{"compound": "Sc3B5C", "space_group": "P-62m", "method": "r2SCAN meta-GGA", "density [g/cm³]": 3.84, "energy above competing phases [meV/atom]": -3, "cohesive energy [eV/atom]": 6.48, "states at Fermi level [per eV per atom]": 0.26}
{"compound": "BaRu2O6 (barium ruthenium oxide)", "space_group": "No. 193", "method": "r2SCAN meta-GGA", "volume [Å³ per atom]": 14.9}
{"compound": "perovskite KNiF3", "space_group": "No. 221", "method": "r2SCAN+U", "density [g/cm³]": 3.97, "lab value": "density = 3.986 g/cm³ (cubic perovskite, 298 K, X-ray density)"}
{"compound": "ZnCrO4", "space_group": "Cmcm", "method": "DFT (PBE)", "volume [Å³ per atom]": 12.6}
{"compound": "Na3LaSb2 (sodium lanthanum antimonide)", "space_group": "No. 11", "method": "r2SCAN+rVV10", "formation energy [eV per atom]": -0.83}
{"compound": "NaTaO3 (sodium tantalum oxide)", "space_group": "No. 148", "method": "r2SCAN meta-GGA", "density [g/cm³]": 6.53, "energy above competing phases [meV/atom]": 28, "cohesive energy [eV/atom]": 6.38, "lab value": "NaTaO3 (Pnma): density = 7.127 g/cm³ (single crystal)"}
{"compound": "Rb3Ag3As2", "space_group": "R-3m", "method": "r2SCAN meta-GGA", "formation energy [eV per atom]": -0.43}
{"compound": "Li2MnO3 (lithium manganese oxide)", "space_group": "No. 70", "method": "r2SCAN+U", "largest atomic moment [μB]": 2.62, "magnetisation [T]": 0.71, "lead of parallel spins over the best other order [meV per magnetic atom]": 3, "lab value": "Li2MnO3 (C2/m): ordered moment = 2.29 μB (for Mn, roughly, at 10 K, by neutron diffraction, on a single crystal)"}
{"compound": "Ba2CeNbO6", "space_group": "C2/m", "method": "r2SCAN meta-GGA", "formation energy [eV per atom]": -3.31}
{"compound": "CuFeTeSe", "space_group": "No. 24", "method": "r2SCAN meta-GGA", "largest atomic moment [μB]": 3.38, "magnetisation [T]": 0.00, "lead of parallel spins over the best other order [meV per magnetic atom]": -297}
{"compound": "SrMnPF", "space_group": "P4/nmm", "method": "r2SCAN meta-GGA", "density [g/cm³]": 4.37, "energy above competing phases [meV/atom]": -58, "cohesive energy [eV/atom]": 4.58}
{"compound": "Sr2NH", "space_group": "R-3m", "method": "r2SCAN+rVV10", "volume [Å³ per atom]": 19.5}